Simulation summary

Compound & Symmetry & Functional & Result & lab value \\
\hline
In$_{2}$Li$_{2}$SiSe$_{6}$ & #9 & vdW-DF3-opt2 & a-axis lattice constant 12.686 angstrom; b lattice parameter 7.337 angstrom; lattice parameter c 12.643 angstrom; β 110.15 deg & a = 12.621, b = 7.379, c = 12.58 Å (single crystal, 296 K, single-crystal diffraction, on the paper's own axes) \\
PrNi & Cmcm & MS2 & a-axis lattice constant 3.802 angstrom; b lattice parameter 10.538 angstrom; lattice parameter c 4.258 angstrom & a = 3.831, b = 10.543, c = 4.369 Å (diffraction, on the paper's own axes) \\
GaCr$_{2}$C & #194 & r²SCAN & a-axis lattice constant 2.963 angstrom; lattice parameter c 12.474 angstrom & a = 2.898, c = 12.651 Å (Cr2AlC type) \\
B19 PtTi & #51 & r2SCAN+D4 & a-axis lattice constant 4.584 angstrom; b lattice parameter 2.768 angstrom; lattice parameter c 4.841 angstrom & a = 4.55 Å (powder, X-ray diffraction, on the paper's own axes) \\
half-Heusler CoZrSb & - & BLYP & a-axis lattice constant 6.192 angstrom & a = 6.068 Å (MgAgAs type (half-Heusler)) \\
W$_{2}$BiEuO$_{9}$ & #62 & r2SCAN+rVV10 & a-axis lattice constant 32.206 angstrom; b lattice parameter 5.638 angstrom; lattice parameter c 3.977 angstrom & a = 32.295, b = 5.652, c = 3.985 Å (293 K, diffraction, on the paper's own axes) \\
3R-AlCuO$_{2}$ & - & B3LYP & a-axis lattice constant 2.882 angstrom; lattice parameter c 17.031 angstrom & a = 2.864, c = 16.95 Å (rhombohedral) \\
La2Zr2O7 & Fd-3m & r2SCAN+D3 & a-axis lattice constant 10.786 angstrom & a = 10.819 Å (powder XRD) \\
α-Tb & - & BLYP & a-axis lattice constant 3.670 angstrom; lattice parameter c 5.739 angstrom & a = 3.61 Å (hexagonal) \\
KYTe$_{2}$O$_{6}$ & #62 & vdW-DF-cx & a-axis lattice constant 13.397 angstrom; b lattice parameter 6.050 angstrom; lattice parameter c 8.415 angstrom & a = 13.563, b = 5.991, c = 8.56 Å (298 K, diffraction, on the paper's own axes) \\
HgGdCsSe$_{3}$ & #63 & revPBE & a-axis lattice constant 4.402 angstrom; b lattice parameter 16.814 angstrom; lattice parameter c 11.386 angstrom & a = 4.238, b = 15.73, c = 11.011 Å (153 K, diffraction, on the paper's own axes) \\
zinc-blende GaSb & F-43m & LAK & a-axis lattice constant 6.268 angstrom & a = 6.095 Å (zincblende) \\
calciotantite (Ta$_{4}$CaO$_{11}$) & - & HSE06 & a-axis lattice constant 6.204 angstrom; lattice parameter c 12.262 angstrom & a = 6.217, c = 12.271 Å (X-ray diffraction) \\
C15 Pt$_{2}$Er & - & PBE & a-axis lattice constant 7.658 angstrom & a = 7.575 Å (diffraction) \\
AgTi$_{2}$ & #139 & B3LYP & a-axis lattice constant 2.967 angstrom; lattice parameter c 12.026 angstrom & a = 2.96, c = 11.85 Å (MoSi2 type (C11b), converted to the accepted unit cell) \\
TeCl$_{4}$ & #15 & PBEsol & a-axis lattice constant 17.648 angstrom; b lattice parameter 10.708 angstrom; lattice parameter c 15.751 angstrom; β 116.11 deg & - \\